Computed values

potassium silver telluride K₃AgTe [P6₃/m, hexagonal]
functional: SevenNet-l3i5 (machine-learned potential)
V/N: 40.1 Å³/atom

ordered Mg₀.₅Cd₀.₅SiSb₂ [I4̄, tetragonal]
functional: PET-OMat-S (machine-learned potential)
Hill shear modulus: 18.53 GPa
E_VRH: 48.50 GPa
C11: 61.34 GPa
C12: 33.62 GPa
C13: 34.08 GPa
C33: 53.96 GPa

ordered PtSe₁.₅Te₀.₅ [P3m1, trigonal]
functional: rVV10
V/N: 22.9 Å³/atom

MgBi4O8 [P-1]
functional: DFT (r2SCAN)
V/N: 15.2 Å³/atom

niobium nickel germanide NbNiGe [I4/mmm, tetragonal]
functional: DFT (PBEsol)
ρ0λ within the basal plane: 19.26 10⁻¹⁶ Ω m²
out-of-plane (c-axis) ρλ product: 11.51 10⁻¹⁶ Ω m²
νH: 0.291
speed of sound (longitudinal, polycrystalline): 6.160 km/s
shear sound speed (polycrystalline): 3.343 km/s
Debye temperature ΘD from the average sound velocity: 460.3 K

lithium indium aluminum sulfide Li₃InAl₂S₆ [I4̄, tetragonal], on the lattice of Li3InAl2Se6
functional: DFT (PBEsol)
remark: without LO-TO splitting
top zone-centre optical mode: 432 cm^-1

zinc cobalt nitride Zn₃CoN [P4/mmm, tetragonal], +1% uniaxial strain along [001]
functional: PBEsol+DMFT
calculated band gap Eg: 0.00 eV

NbCu₂ intermetallic [I4/mmm, tetragonal]
functional: hybrid DFT (HSE06)
electronic DOS in a window of about ±0.2 eV centered on the Fermi energy: 0.655 states/eV per atom
mean Fermi velocity ⟨vF⟩: 5.762 10⁵ m/s
Hill shear modulus: 49.49 GPa
E_VRH: 133.6 GPa
C11: 210.8 GPa
C12: 119.5 GPa

CoSn4 [Ccce]
functional: DFT-LDA
E_form: 0.01 eV atom⁻¹

La₆CuAuGa₄ intermetallic [I4/mmm, tetragonal]
functional: HISS
electronic DOS in a window of about ±0.4 eV centered on the Fermi energy: 0.614 states/eV per atom
maximum phonon frequency at Γ (simulation cell): 157.5 cm^-1

Al2SSe2 [Cc], +2% biaxial strain in the (010) plane, other dimensions held
functional: DD-r2SCANH
calculated band gap Eg: 4.31 eV

wurtzite aluminum antimonide [P6₃mc, hexagonal]
functional: r2SCAN+D3(BJ)
remark: doubtful: it includes the strain energy of another functional's geometry
E_form: -0.23 eV atom⁻¹
lab value: AlSb (cubic, F-43m): formation enthalpy = -50.2 kJ/mol (298 K)

InLiSn [F-43m]
functional: LDA (VWN)
electronic DOS in a window of about ±0.2 eV centered on the Fermi energy: 0.437 states/eV per atom
mean Fermi velocity ⟨vF⟩: 11.24 10⁵ m/s

ordered Ge₀.₂₅Si₀.₇₅ [P6̄m2, hexagonal]
functional: PET-OMAD-S (machine-learned potential)
C44: 40.10 GPa
νH: 0.258
Vickers hardness predicted by an empirical model: 7.200 GPa
speed of sound (longitudinal, polycrystalline): 6.794 km/s
shear sound speed (polycrystalline): 3.883 km/s
Debye temperature ΘD from the average sound velocity: 468.6 K

Zr₃S₃Se₂Te [Cm, monoclinic], +0.75% biaxial strain in the (001) plane
functional: r2SCAN+D3(BJ)
length of lattice vector a: 19.64 Å
b-axis length: 3.790 Å
lattice parameter c: 6.227 Å
ρ_calc: 4.701 g/cc
nearest-neighbor distance averaged over all atoms: 2.619 Å
smallest first-neighbour distance of selenium: 2.666 Å

BaAg₂SiS₂Te₂ [C2, monoclinic]
functional: SevenNet-l3i5 (machine-learned potential)
E_form: -0.71 eV atom⁻¹

PtIn₂ intermetallic [Fm3̄m, cubic], +2.25% uniaxial strain along [110]
functional: DFT (PBEsol)
remark: without LO-TO splitting
top zone-centre optical mode: 142 cm^-1

lead cadmium tin selenide Pb₂CdSnSe₄ [P2/m, monoclinic]
functional: rVV10
V/N: 28.4 Å³/atom

SrTa2O6 [P-31m]
functional: PET-OMat-S (machine-learned potential)
V/N: 14.9 Å³/atom
lab value: SrTa2O6 (Pnma): volume = 13.12 Å³/atom (diffraction)

AlB2N3 [Cm]
functional: DFT-LDA
V/N: 8.4 Å³/atom

ZrMoSe4 [P-6m2]
functional: BEEF-vdW
bulk elastic modulus: 25 GPa

Ca4Mg2SSe5 [C2/m]
functional: PET-OMat-S+D3(BJ) (machine-learned potential)
shear sound speed (polycrystalline): 3.117 km/s
Debye temperature ΘD from the average sound velocity: 360.9 K

titanium germanide Ti₂Ge [P6̄2m, hexagonal]
functional: DFT (PBEsol)
electronic DOS in a window of about ±0.2 eV centered on the Fermi energy: 0.598 states/eV per atom

magnesium mercury selenide MgHg₂Se₃ [Cmc2₁, orthorhombic]
functional: PET-OMAD-S (machine-learned potential)
bulk elastic modulus: 48 GPa